Simulation summary

Q: What does r²SCAN give for Ir2AuZn3 intermetallic in Cmmm?
A: The frequency of the lowest Γ-point optical mode (negative values denote imaginary frequencies) is 66.37 1/cm.

Q: What does mBEEF give for the zinc mercury oxide Zn2HgO3 in R-3m?
A: The computed band gap is 0.9 eV.

Q: What does r²SCAN+D4 give for the strontium silver oxide SrAgO2 in P4/mmm (-0.8% uniaxial strain along [001])?
A: The density of states within about 0.2 eV of the Fermi energy is 0.153 states/eV per atom, the mean Fermi speed is 8.361 10⁵ m/s, the strain energy is 0.412 meV atom⁻¹ and the stress along the uniaxial loading direction (positive for tension) is -1.138 GPa.

Task: estimate the PBEsol result for Rh2O3(II)-type Ga2O3 (remark: without LO-TO splitting).
Answer: highest phonon wavenumber at q = 0 (without LO–TO splitting) 708 1/cm
Experiment gives Ga2O3 (β, C2/m) a highest zone-centre phonon of 766.7 cm⁻¹ (298 K, Ag(10), highest Raman-active mode).

Task: estimate the rSCAN result for In4P3As in P-43m (on the lattice of In4P3Sb).
Answer: computed Eg (direct) 0.406 eV

Q: What does PBEsol give for Ga2Al2N3P in P3m1 (+1.6% uniaxial strain along [1-100])?
A: The mean transverse strain ε_trans is -0.411 %.

Task: estimate the r²SCAN result for the strontium hafnium copper arsenide SrHfCuAs2 in I-4m2.
Answer: ρ_calc 7.105 g/cm³, mean NN distance 2.749 angstrom, a-axis lattice constant 4.085 angstrom, c lattice constant 13.43 angstrom and ⟨dNN⟩ (Cu site, 8-fold coordination) 2.739 angstrom

Q: What does PBEsol give for the potassium sodium titanium telluride K2Na2TiTe4 in C222 (+2% biaxial strain in the (100) plane, other dimensions held)?
A: The computed Eg (direct) is 1.233 eV.

Q: What does LDA give for the lithium tantalum bismuth oxide Li2TaBiO6 in R3 (remark: without LO-TO splitting)?
A: The highest phonon wavenumber at q = 0 (without LO–TO splitting) is 773 1/cm.

Task: estimate the PET-OMat-S (machine-learned potential) result for vacancy-ordered double perovskite Cs2PtCl6 (at 2 GPa).
Answer: volume 28 A^3/atom
In the lab, Cs2PtCl6 (Fm-3m) at ambient pressure shows a volume of 29.35 Å³/atom (diffraction).

Task: estimate the r²SCAN result for MgGa2SiN4 in I-42m (at 3 GPa) (remark: without LO-TO splitting).
Answer: highest phonon wavenumber at q = 0 (without LO–TO splitting) 822 1/cm

Task: estimate the r²SCAN result for YGe2TaO8 in I-4m2 (remark: without LO-TO splitting).
Answer: highest phonon wavenumber at q = 0 (without LO–TO splitting) 910 1/cm